Calculated properties

NaAg2AlF6 (space group P2_1/c) by r²SCAN+rVV10 => magnetic moment 0.00 μB/atom
Ni3Ta7O20 (space group P-1) by r2SCAN => formation energy -2.70 eV/atom
V3Ni10Cu5Pb2 (space group P-4m2) by r2SCAN => calculated band gap 0.00 eV
Nb4N5(001) (space group I4/m), sites: 1 by RPA, on RPBE's structures => adsorption energy of H in the RPA 0.11 eV
La23Zr(10-10) (space group P6_3/mcm) by r2SCAN => surface energy 0.80 J/m2
SrGa12O19 (space group P63/mmc) by r2SCAN => shear modulus 85 GPa, Young's modulus 224 GPa
BiHf5Si5BO24 (space group Imm2) by PBEsol-1/2 => band gap in PBEsol-1/2 1.74 eV
Ba2MoO5 (space group Pnma) by r2SCAN => volume 15.3 Å³/atom
V2O5 (space group Cm) by r²SCAN+U+rVV10 => volume 11.2 Å³/atom [experiment: V2O5 (Pmmn): volume 12.65 Å³/atom (diffraction)]
Ba4Cu3Si5 (space group R3) by vdW-DF-cx => magnetic moment 0.00 μB/atom
Zn7Ga14Ge10N32 (space group Pm) by r2SCAN => formation energy -0.44 eV/atom
Ga3Te2S (space group C2/m) by the study of doping limits (r²SCAN+rVV10, against HSE06's band edges) => p-type doping limit above the valence-band top -1.00 eV